First-principles data

Crystal; Space group; System; measured; Theory; Volume [Å³ per atom]
rhombohedral Ca3P2O8; R-3m; -; volume 11.42 Å³/atom (diffraction); LDA; 10.8
Na; Im-3m; -; volume 39.49 Å³/atom (293 K, diffraction); r2SCAN; 37.7
Mn3S2Se; I-4m2; spins ferromagnetic; -; PBE; 23.5
W5MoN6; Imm2; +4.5% biaxial strain in the (001) plane; -; PBEsol; 10.7
cubic PdCuNiSn; F-43m; -; -; vdW-DF; 15.9
orthorhombic TiWO5; Pmn2_1; -; -; PET-OMat-S (machine-learned potential); 13.6
Ti4CN3; Pm-3m; -0.5% uniaxial strain along [110]; -; GFN1-xTB (tight binding); 9.4
monoclinic Nb3W3Co6Ag; Cm; -; -; PBEsol; 13.3
Fe3CoNi8; Pmmm; -; -; PBEsol; 10.6
VS2; P-3m1; +3.6% biaxial strain in the (0001) plane; -; PBE+D3(BJ); 16.7
monoclinic RuPtNi2Ge4; Pm; +0.75% biaxial strain in the (010) plane; -; PET-OMat-S (machine-learned potential); 14.8
β-brass (CuZn); Pm-3m; -; volume 12.77 Å³/atom (diffraction); r2SCAN; 12.6